Simulation summary

Calculations on CoAgAl2 (space group P4/mmm) (spins ferromagnetic) with DFT-r2SCAN yield a net magnetization of 0.2 Bohr magnetons per atom.
Calculations on NaCoTaO4 (space group P4322) with DFT-r2SCAN yield a net magnetization of 0.0 Bohr magnetons per atom.
Calculations on Mo4Re2Fe7 (space group R-3m) with DFT-PBE yield a net magnetization of 0.0 Bohr magnetons per atom.
Calculations on V3Mn3Sn2 (space group Pm) (at 7.5 GPa) with DFT-PBEsol yield a net magnetization of 0.4 Bohr magnetons per atom.
With DFT-PBE, we obtain for VCrSe2 (space group C2/m) (-1.2% uniaxial strain along [010]) a net magnetization of 0.0 Bohr magnetons per atom.
With DFT-PBE, we obtain for Fe2PtPdNi4 (space group Pmmm) a net magnetization of 1.2 Bohr magnetons per atom.
With DFT-PBEsol, we obtain for BaFe2HfO6 (space group P4/mmm) a net magnetization of 0.4 Bohr magnetons per atom.
With DFT-r2SCAN, we obtain for La2FeAlO6 (space group P4/mmm) (at 5 GPa) (remark: doubtful) a net magnetization of 0.2 Bohr magnetons per atom.
With PBE+U, we obtain for CsZnCoF6 (space group Imma) a net magnetization of 0.0 Bohr magnetons per atom.
With DFT-PBEsol, we obtain for Fe3NiB4 (space group Imm2) a net magnetization of 0.4 Bohr magnetons per atom.
Calculations on chromium diselenide (CrSe2) (space group Fd-3m) with DFT (LDA) yield a net magnetization of 0.7 Bohr magnetons per atom.
With DFT-r2SCAN, we obtain for NaNiNbO4 (space group P4322) a net magnetization of 0.0 Bohr magnetons per atom.
With LAK, we obtain for bcc elemental iron (space group Im-3m) a net magnetization of 2.8 Bohr magnetons per atom. As measured, it has a saturation moment per atom of 2.2 μB (bulk).
With DFT-PBEsol, we obtain for NaScMn4As4 (space group C2/m) (-1% biaxial strain in the (010) plane) a net magnetization of 0.7 Bohr magnetons per atom.
With DFT-PBEsol, we obtain for TiVHg (space group I4mm) (on the lattice of ScVHg) a net magnetization of 0.2 Bohr magnetons per atom.
Calculations on a 2D form of VSeTe (+3% uniaxial strain in its plane, at right angles to a shortest lattice vector) with DFT-PBEsol yield a net magnetization of 0.3 Bohr magnetons per atom.
With DFT (LDA), we obtain for Heusler FeCo2Si a net magnetization of 1.2 Bohr magnetons per atom. Measurements on it find a saturation moment per atom of 1.488 μB (full Heusler L21).
With DFT-PBE, we obtain for Hf4NiSi (space group P4/mcc) a net magnetization of 0.0 Bohr magnetons per atom.
Calculations on LaBi2FeO6 (space group R3) with LAK yield a net magnetization of 0.5 Bohr magnetons per atom.
With DFT-PBEsol, we obtain for β-AuMn (remark: not the ground state) a net magnetization of 2.0 Bohr magnetons per atom.
With PBE+U, we obtain for MnNi2B2O6 (space group Pnnm) a net magnetization of 0.0 Bohr magnetons per atom.
Calculations on Ba2TiMnO6 (space group Fm-3m) with PBEsol+U (remark: not the ground state) yield a net magnetization of 0.3 Bohr magnetons per atom.
Calculations on Fe2PtNi (space group Cmmm) (+3% biaxial strain in the (010) plane) with DFT (LDA) yield a net magnetization of 1.6 Bohr magnetons per atom.
With PW91, we obtain for Cu2Co3Ni3 (space group P-4m2) a net magnetization of 0.8 Bohr magnetons per atom.
With DFT-r2SCAN, we obtain for Co2Al6B4O17 (space group Cm) a net magnetization of 0.0 Bohr magnetons per atom.
With revTPSS, we obtain for CoNiCu2 (space group Imm2) a net magnetization of 0.5 Bohr magnetons per atom.
Calculations on Sb2CoNiO6 (space group P4mm) with BLYP yield a net magnetization of 0.1 Bohr magnetons per atom.
Calculations on FeCoNi (space group I4mm) with DFT-PBEsol yield a net magnetization of 1.6 Bohr magnetons per atom. As measured, Fe0.333Co0.333Ni0.333 (alloy, Fm-3m) has a saturation moment per atom of 1.702 μB (5 K, SQUID magnetometry).
With DFT-r2SCAN, we obtain for Cs2Co4Zn2O7 (space group P4_2/mnm) a net magnetization of 0.0 Bohr magnetons per atom.
With revTPSS, we obtain for TiVO4 (space group I-4m2) (+1% uniaxial strain along [001]) a net magnetization of 0.2 Bohr magnetons per atom.
With DFT-r2SCAN, we obtain for WCo3PtNi3 (space group P-4m2) (-1% uniaxial strain along [110]) a net magnetization of 0.6 Bohr magnetons per atom.
Calculations on LiNi2InF8 (space group I422) with DFT-PBE yield a net magnetization of 0.3 Bohr magnetons per atom.